[HSE06] lithium tungsten oxide Li4WO5 [No. 2]: calculated bandgap energy = 5.09 eV; vs lab value: band gap = 4.12 eV (powder, UV-Vis diffuse reflectance)
[r2SCAN] ScNi2Ga [Fm-3m]: calculated bandgap energy = 0.00 eV
[r2SCAN+rVV10] Ga2OF2 [No. 15]: highest Γ-point phonon frequency without LO–TO splitting = 883 cm^-1, Raman shift of the strongest line from 120 to 400 cm⁻¹ = 245 cm^-1, Raman scattering efficiency of the strongest peak in the 120–400 cm⁻¹ range = 111.5 10⁻⁹ per cm and steradian, Raman efficiency summed over all non-longitudinal modes between 120 and 400 cm⁻¹ = 299.9 10⁻⁹ per cm and steradian, peak area of the strongest Raman mode in the 120–400 cm⁻¹ region normalized to the area of the entire spectrum = 21 %
[Boltzmann equation in PET-OMat, on a structure that the potential relaxed and DFT didn't] LaDy3Ge3S12 [No. 161], temperature: 300: κC/(κP + κC) at 300 K (phonon BTE, ML potential) = 50 %, 4-phonon scattering normalised by total scattering for heat-transporting modes at 300 K (phonon Boltzmann equation, MLFF) = 10 %, phonon mean free path at which the normalized cumulative κL reaches 0.5 (BTE with an MLFF, T = 300 K) = 3.2 nm
[r2SCAN+rVV10] HfNI [Pmmn]: CBM effective mass = 0.45 m_e
[PBEsol] lithium aluminum fluoride LiAlF4 [No. 14]: cell volume per atom = 9.8 Å3/atom
[r2SCAN] barium gold hydride BaAu2H [No. 187]: density = 9.96 g/cm3, ΔE vs. competing phases = -12 meV/atom, density of states at the Fermi energy = 0.18 per eV per atom
[isotropic Eliashberg theory in r2SCAN] LiAg2Al intermetallic [No. 225]: superconducting transition temperature from isotropic Eliashberg theory = 0.0 K
[optB88-vdW] RbLiSn2P2 [P-3m1]: density = 4.04 g/cm3
[rev-vdW-DF2] Ca2InSbSe4 [No. 65]: calculated bandgap energy = 0.00 eV
[r2SCAN+rVV10] NbI4Br [Pmmn]: ΔEf = -0.55 eV per atom
[PBEsol] CaMg2Cu2 intermetallic [No. 139]: phonon-limited electrical resistivity at 300 K in the lowest-resistivity direction = 5.64 micro-ohm cm, ratio of the largest to the smallest principal resistivity = 1.24, 300 K nanowire resistivity for a square cross section 8 nm on a side = 14.6 micro-ohm cm
[HSE06] indium telluride InTe [No. 12]: calculated smallest direct gap = 1.58 eV; vs lab value: InTe (tetragonal TlSe-type, I4/mcm): band gap = 0.4 eV (77 K, scanning tunnelling spectroscopy)
[r2SCAN] Zr3As [I-4]: density = 6.94 g/cm3, ΔE vs. competing phases = 16 meV/atom, cohesive energy (E_coh) = 5.80 eV per atom, density of states at the Fermi energy = 0.52 per eV per atom
[LDA] CuGe2P2 [No. 141], compare: mixture: LDA equilibrium volume = 18.67 Å3/atom, energy of formation ΔEf (DFT-LDA) = -0.051 eV per atom
[HSE06] delafossite CuScO2 [R-3m]: ΔEf = -2.53 eV per atom
[HSE06] TiOBr2 [No. 44]: calculated bandgap energy = 2.67 eV
[r2SCAN, averaged at 300 K] Na2ZnSiSe4 [No. 121]: average hole effective mass = 0.97 m_e
[HSE06] indium gallium sulfide InGaS2 [No. 2]: calculated bandgap energy = 2.39 eV
[r2SCAN+rVV10] Cs2TeSe4 [No. 63]: cell volume per atom = 34.9 Å3/atom
[r2SCAN+rVV10] NaBaP [P-62m]: lowest optical phonon frequency at Γ = 70 cm^-1, highest Γ-point phonon frequency including LO–TO splitting = 263 cm^-1, average frequency ω_avg of the polar lattice vibrations = 159 cm^-1
[r2SCAN+rVV10] ZrBr4 [Cmmm]: net spin moment = 0.00 Bohr magnetons per atom
[GW (G0W0@r2SCAN)] LuAgMgS3 [P3m1], start: r²SCAN: calculated bandgap energy = 2.11 eV
[r2SCAN+rVV10] Na3BP2 [No. 12]: cell volume per atom = 21.6 Å3/atom; vs lab value: Na3BP2 (P21/c): volume = 23.12 Å³/atom (diffraction)